DFT results

Compound; Symmetry; System; Theory; Remark; Result; measured
monoclinic HfO2; -; Ru interstitial; HSE06 hybrid DFT; -; "distance from the Ru atom to its nearest neighbour, O (charge +4) 1.89 Å; distance from the Ru atom to its nearest neighbour, O (charge +3) 1.97 Å; distance from the Ru atom to its nearest neighbour, O (charge +2) 2.03 Å; distance from the Ru atom to its nearest neighbour, O (charge +1) 2.06 Å; distance from the Ru atom to its nearest neighbour, O (charge 0) 2.08 Å; distance from the Ru atom to its nearest neighbour, O (charge -2) 2.02 Å"; -
vacant O site near the boundary between non-crystalline SiO2 and non-crystalline InGaZnO4 (model 2); -; 3.4 angstroms inside the InGaZnO4 (amorphous) from interface 2; HSE06 hybrid DFT; "one site in one model; shallow levels aren't counted; includes a wider rearrangement of the stack; a lower structure may be missing"; "stable charge with the Fermi level at the VBM of amorphous InGaZnO4 2 e; stable charge with the Fermi level at the CBM of amorphous InGaZnO4 0.00 e"; -
a-In–Ga–Zn–O with cation ratio In:Ga:Zn = 1:3:6; -; "O atom (bonded to 1 In and 3 Zn; 3.27 Å from the defect) at an O vacancy holding one H (charge -1; as H on metal; the missing O was bonded to 2 Ga and 2 Zn; nearest metals Ga at 1.3 Å, Zn at 1.8 Å, Zn at 2.0 Å, Zn at 3.1 Å and Ga at 3.6 Å)"; HSE06 on r2SCAN geometries; "such values missed their lab check; a learned potential made the glass; metals trap two of the electrons, and in HSE06 such forms are almost never as stable as charge +1; includes a lasting rearrangement of the glass"; quadrupole coupling C_Q of ¹⁷O -2.16 MHz; -
SiH3CH3/NbSi2(10-12) (Si-terminated); -; -; RPBE//rev-vdW-DF2; the same calculation in rev-vdW-DF2 missed its lab check; "adsorption energy (negative if bound) -0.10 eV; formation energy (against CH4(g), SiH4(g) and H2(g)) 0.23 eV"; -
first intermediate in the aqueous oxidation of the Si-Si bond of SiH2(OH)-SiH2PH2 (a cluster model of phosphorus-doped silicon) by H2O2; -; "3 further explicit waters, etchant at 1 mol/L, multistep oxidation; at this point: adduct"; B3LYP-D4/C-PCM; -; Si-Si distance (bond to the leaving group) 2.368 Å; -
zinc-blende InP; -; Ge diffusing interstitially, path: the lowest for long-range travel, charge +2; r2SCAN meta-GGA; -; migration barrier 1.29 eV; -
bare TiN(100) slab; -; "reaction BuCHCH2 → C6H11* + H* (by C-H scission, on the surface's metal atoms; BuCHCH2 = 1-hexene), supercell area of 1.16 nm²"; RPBE//r2SCAN+rVV10; not checked against measurements; reaction energy (from the separated reactants to the adsorbed products) 1.07 eV; -
amorphous In-Zn oxide (In:Zn = 2:1); -; O atom (neighbours Zn at 1.93 Å (which has 4 O), Zn at 1.96 Å (5 O), In at 2.01 Å (5 O), Zn at 2.07 Å (5 O)), defect-free, quenched sample 2; HSE06 ΔSCF on r2SCAN geometries; "not checked against measurements; a learned potential made the glass"; core-level O 1s binding-energy shift (relative to its element's mean in the defect-free film) -0.11 eV; -
the reaction MoO2Cl* → MoO2* + Cl* on Mo/N-terminated β-Mo2N(001); -; -; r2SCAN+rVV10//rev-vdW-DF2; this method puts whole depositions too far uphill; reaction energy (each species adsorbed separately) -0.39 eV; -
Ru(cod) adsorbed on Ru(0001); -; cod: 1,5-cyclooctadiene; RPBE//rev-vdW-DF2; the same calculation in rev-vdW-DF2 missed its lab check; formation energy (against Ru(s), CH4(g) and H2(g)) 9.79 eV; -
H-terminated 4H-SiC(0001) with bilayer steps; -; reaction Cl(g) + H* → HCl(g) (abstraction by a radical) at a surface C atom at a step's edge, surface supercell of 2.62 nm²; r2SCAN+rVV10; "not checked against measurements; other bonds change too"; "adsorption energy before reaction (negative if bound) -0.50 eV; reaction energy (from the separated reactants to the separated products) -0.19 eV; reaction energy (from the separated reactants to the adsorbed products, before desorption) -0.44 eV; desorption energy of the gaseous product 0.25 eV"; -
the aqueous reaction Si(OH)3(NHCH3) + HF → CH3(NH2) + SiF(OH)3; -; undissociated molecules at 1 mol/L in pure water, no explicit solvent; DLPNO-CCSD(T)/CBS//B3LYP-D4 plus ωB97M-V/SMD solvation; "checked against only a few measurements; the continuum hydrates HF too weakly"; Gibbs energy of reaction at 25 °C -86.3 kJ/mol; -
a-In–Ga–Zn–O with cation ratio In:Ga:Zn = 2:1:1; -; O atom (neighbours In at 2.07 Å (which has 5 O), In at 2.11 Å (5 O), In at 2.18 Å (6 O)), quenched structure 1, no defects, broadening of 1 eV, energy axis shifted so the ZnO peak matches experiment; LAK with a full core hole on r2SCAN geometries; "not checked against measurements; a learned potential made the glass"; "peak cross-section of the O K-edge absorption (1st of 3 peaks) 0.86 Mb; peak cross-section of the O K-edge absorption (2nd of 3 peaks) 0.69 Mb; peak cross-section of the O K-edge absorption (3rd of 3 peaks) 0.70 Mb"; -
dried amorphous SiO2 with strained, exposed Si sites, 1.4 free OH/nm² and adsorbed TaCl5; -; coverage 0.69 per nm², reacted: its Ta on 1 O, 1 of its Cl on 1 Si, inserted into a surface bond, and in the surface 1 Si-O bond opened; rev-vdW-DF2//r2SCAN+rVV10; "the same calculation in r2SCAN+rVV10 missed its lab check; one small patch, and a learned potential made the glass; the surface is metastable, as it has a lower form; other products may be lower"; reactive adsorption energy from the gas (negative if exothermic) -1.77 eV; -
AlRu; Pm-3m; substitutional Ti on the Ru site; r2SCAN meta-GGA; -; "Bader charge of Ti 1.25 e; magnetic moment of Ti 0.0 μB; relaxation volume 5.1 Å³; shortest Ti-Al distance 2.73 Å; shortest Ti-Ru distance 2.85 Å"; -
3C-SiC; F-43m; substitutional Li on the Si site, neutral charge state, spin moment 3 μB, defect density 1×10²⁰ cm⁻³; r2SCAN + T-matrix and Boltzmann transport; "this method missed its lab check; leaves out scattering by the defect's spin or reorientation; may not be converged in the phonon mesh; the change in the bonds probably reaches beyond the atoms calculated"; "reduction of the lattice thermal conductivity at 300 K 54 %; added thermal resistivity at 300 K 2.3 m K/kW"; -
a-InGaZnO4 (cooling rate 270 K/ps); -; "O atom (bonded to 4 Zn; 3.70 Å from the defect) at an O vacancy holding two H (charge +2; as one H on metal and a hydroxyl; the missing O was bonded to 1 In, 1 Ga and 2 Zn; nearest metals Ga at 1.8 Å, Zn at 2.1 Å, In at 2.3 Å, Zn at 2.5 Å and Zn at 3.3 Å)"; HSE06 on r2SCAN geometries; "such values missed their lab check; a learned potential made the glass"; quadrupole coupling C_Q of ¹⁷O 2.40 MHz; -
Zn4Pt4La3; Immm; c > b > a; r2SCAN meta-GGA; -; "lattice constant a 4.138 Å; lattice constant b 7.513 Å; lattice constant c 14.450 Å"; a = 4.157 Å (X-ray diffraction, on the paper's own axes)
tetragonal rutile SnO2; -; substitutional F on the O site, lowest-energy structure taken separately for each charge; HSE06 hybrid DFT; not checked against measurements; "change in formation energy at a hydrostatic volume change of -1.5% (charge +1, Fermi level at the valence band top) 15 meV; change in formation energy at a hydrostatic volume change of +1.5% (charge +1, Fermi level at the valence band top) -18 meV; change in formation energy at -2% biaxial strain in the (001) plane (charge +1, Fermi level at the valence band top) -17 meV; change in formation energy at +2% biaxial strain in the (001) plane (charge +1, Fermi level at the valence band top) -18 meV; change in formation energy at -1% strain under uniaxial stress along [100] (charge +1, Fermi level at the valence band top) -3 meV; change in formation energy at +1% strain under uniaxial stress along [100] (charge +1, Fermi level at the valence band top) -3 meV"; -
isolated neutral Al–Ti atom pair; -; energetically most favorable electronic state identified; scalar-relativistic r2SCAN; -; "highest occupied orbital energy (1 Å apart) -3.15 eV; highest occupied orbital energy (1.1 Å apart) -3.19 eV; highest occupied orbital energy (1.2 Å apart) -2.94 eV; highest occupied orbital energy (1.3 Å apart) -2.79 eV; highest occupied orbital energy (1.4 Å apart) -2.73 eV; highest occupied orbital energy (1.5 Å apart) -3.65 eV"; -
antipolar orthorhombic (Pbca) Hf0.5Zr0.5O2 doped with 6.25 cat.% Ga, charge-compensated by oxygen vacancies on 1.56% of the O sites; -; epitaxially strained to the (111) plane of the polar phase at +1% biaxial strain, in its own lowest-energy orientation, single Hf15Zr15Ga2O63 SQS; DFT (PBEsol); not checked against measurements; energy relative to the polar Pca21 film 0.0 meV per formula unit; -
bare Rh(111); -; "N atom (in C2H6N; bonded to 2 C, and to 2 Rh of the surface) of reacted Sn(NMe2)4 (split into C6H18N3Sn (on Rh) and C2H6N (on Rh)), coverage 1.01 per nm²"; r2SCAN+rVV10; other products may be lower; "shortest bond length N-C 1.46 Å; longest bond length N-C 1.47 Å; shortest bond length N-Rh (to the surface) 2.07 Å; longest bond length N-Rh (to the surface) 2.14 Å; height above the adsorbate-free surface's top heavy atom 1.8 Å"; -
HF-induced Si–H bond breaking in the SiGeSn model cluster Si(SiH3)(SnH3)(OH)–H in water; -; associative pathway, 3 additional explicit waters, etchant concentration 1 mol/L; LC-ωPBE-D3(BJ)/SMD//B3LYP-D4; this method missed its lab check; "Gibbs energy of the reactant complex relative to the separated reactants (25 °C) 16.8 kJ/mol; Gibbs energy of the first transition state relative to the separated reactants (Si-F forms and 2 H transfers, 25 °C) 61.0 kJ/mol; Gibbs energy of the intermediate relative to the separated reactants (adduct, 25 °C) 51.0 kJ/mol; Gibbs energy of the second transition state relative to the separated reactants (Si-H breaks and H transfer, 25 °C) 70.0 kJ/mol; Gibbs energy of the product complex relative to the separated reactants (25 °C) -65.2 kJ/mol"; -
the gas-phase reaction NiCl2 + H2 → NiHCl + HCl; -; -; transition-state theory on ωB97M-V; "not checked against measurements; the saddle lies below the separated products; the program warned about an electronic state; oxidative addition wasn't searched"; "log10 of the rate per molecule in s⁻¹ under 100 Pa of the co-reactant (200 °C) -6.9; log10 of the rate per molecule in s⁻¹ under 100 Pa of the co-reactant (300 °C) -4.7; log10 of the rate per molecule in s⁻¹ under 100 Pa of the co-reactant (400 °C) -3.2"; -